First-principles data

crystal, space group, method, B_Reuss at room temperature at the r2SCAN+U level [GPa], observed
ZnCr2O4, Fd-3m, "r2SCAN+U, Reuss's bound at 300 K", 192, bulk modulus = 183.1 GPa (spinel)
AlCr(BO3)2, R-3, "r2SCAN+U, Reuss's bound at 300 K", 205, -
NiGe(BO3)2, R-3, "r2SCAN+U, Reuss's bound at 300 K", 176, -